{"compound": "ordered Sc0.75Al0.25N", "space_group": "I4/mmm, tetragonal", "system": "biaxially strained by +0.5% in the (001) plane", "method": "HSEsol", "theoretical band gap [eV]": 1.31}
{"compound": "TiNbZn2", "space_group": "P4/mmm", "system": "+1% uniaxial strain along [100]", "method": "HSE06", "theoretical band gap [eV]": 0.00}
{"compound": "ordered Ge0.75Sn0.25S0.5Se0.5", "space_group": "Cmmm, orthorhombic", "method": "r2SCAN+SOC", "remark": "doubtful: so small a gap may close between the k-points", "theoretical band gap [eV]": 0.07}
{"compound": "ordered Ba0.25Sr0.75O", "space_group": "P63/mmc, hexagonal", "method": "HSE06", "theoretical band gap [eV]": 3.84}
{"compound": "Ga3PAs2", "space_group": "I-4m2", "method": "r2SCANh", "theoretical band gap [eV]": 1.91}
{"compound": "chalcopyrite zinc silicon diphosphide", "system": "biaxially strained by +0.5% in the (001) plane", "measured": "unstrained ZnSiP2 (chalcopyrite, I-42d): band gap 2.05 eV (single crystal, 298 K, approximate value)", "method": "LAK", "theoretical band gap [eV]": 1.88}
{"compound": "ZrRhSb", "space_group": "F-43m", "system": "+1% biaxial strain in the (110) plane", "method": "HSE06", "theoretical band gap [eV]": 1.44}
{"compound": "In3AlSe6", "space_group": "Cm", "method": "r2SCAN+D3(BJ)", "theoretical band gap [eV]": 0.69}
{"compound": "ZnHfO3", "space_group": "R3c, rhombohedral", "method": "evGW@r2SCAN", "theoretical band gap [eV]": 6.16}
{"compound": "MgZnSc4O8", "space_group": "R3m", "method": "DD-r2SCANH", "theoretical band gap [eV]": 6.90}
{"compound": "AlSb (aluminium antimonide)", "space_group": "P63/mmc, hexagonal", "system": "biaxially strained by +2% in the (0001) plane", "measured": "unstrained AlSb (F-43m): band gap 1.68 eV (27 K)", "method": "HSEsol", "theoretical band gap [eV]": 0.00}
{"compound": "A15 Ti3Pt", "system": "+2% biaxial strain in (111), no Poisson relaxation", "measured": "unstrained Ti3Pt (Pm-3n): band gap 0 eV (a metal, no gap)", "method": "HSEsol+SOC", "theoretical band gap [eV]": 0.00}
{"compound": "ordered Ga0.6In0.4Bi", "space_group": "I-4m2, tetragonal", "system": "+2.4% biaxial strain in (100), no Poisson relaxation", "method": "HSE06", "theoretical band gap [eV]": 0.00}
{"compound": "Hf2SnSSe5", "space_group": "P3m1", "method": "HSE06", "theoretical band gap [eV]": 1.08}
{"compound": "ordered Ga0.25Al0.5In0.25P0.25As0.75", "space_group": "Pm, monoclinic", "method": "AM05", "theoretical band gap [eV]": 1.00}
{"compound": "HfCuSn", "space_group": "F-43m, cubic", "system": "same cell size and shape as HfIrSn", "method": "HSE06", "theoretical band gap [eV]": 0.00}